DFT results

Task: estimate the HSE06 hybrid DFT result for Sc2(SO4)3 in R-3c.
Answer: calculated least direct gap 6.60 eV

Task: estimate the HSE06+D3 result for IrTe6Br3 in R-3c.
Answer: calculated least direct gap 1.86 eV, density 6.87 g/cm³ and energy above competing phases -24 meV/atom

Task: estimate the HSE06 hybrid DFT result for GeSb2S4 in R3m.
Answer: calculated least direct gap 0.39 eV

Q: What does HSE06 hybrid DFT give for Pr2O2Se in P-3m1 (remark: 4f levels left out)?
A: The calculated least direct gap is 3.67 eV and the calculated band gap with spin-orbit coupling is 3.00 eV.

Task: estimate the HSE06 hybrid DFT result for Zr7O11N2 in P1.
Answer: calculated least direct gap 4.59 eV

Task: estimate the r2SCANh result for Ba8Ti3Nb4O24 in P3m1.
Answer: calculated least direct gap 3.36 eV, calculated band gap with spin-orbit coupling 3.35 eV, density 6.08 g/cm³ and energy above competing phases 20 meV/atom

Q: What does HSE06 hybrid DFT give for BaZrO3 in I4/mcm?
A: The calculated least direct gap is 4.70 eV.
Measurements on BaZrO3 (cubic perovskite, Pm-3m) find a smallest direct gap of 4.86 eV (UV-visible transmittance).

Task: estimate the HSE06 hybrid DFT result for perovskite NaSbO3 in Pnma.
Answer: calculated least direct gap 3.05 eV, calculated band gap with spin-orbit coupling 3.05 eV, density 5.68 g/cm³ and energy above competing phases 71 meV/atom
In the lab, NaSbO3 (brizziite, R-3) shows a density of 4.95 g/cm³ (calculated from X-ray cell). In the lab, NaSbO3 (ilmenite, R-3) shows a band gap of 3.6 eV.

Task: estimate the HSE06 hybrid DFT result for Ag2SnTe2S in Cmc2_1.
Answer: calculated least direct gap 0.66 eV and calculated band gap with spin-orbit coupling 0.50 eV

Task: estimate the HSE06 hybrid DFT result for MgMnSe2 in R-3m.
Answer: calculated least direct gap 2.45 eV

Task: estimate the HSE06 hybrid DFT result for Hf3SiO8 in P-43m.
Answer: calculated least direct gap 6.10 eV

Q: What does r2SCAN+U give for TmVO4 in I4_1/amd (remark: 4f levels left out)?
A: The calculated least direct gap is 3.36 eV and the calculated band gap with spin-orbit coupling is 3.36 eV.
Measurements on it find a band gap of 3.7 eV (optical measurement).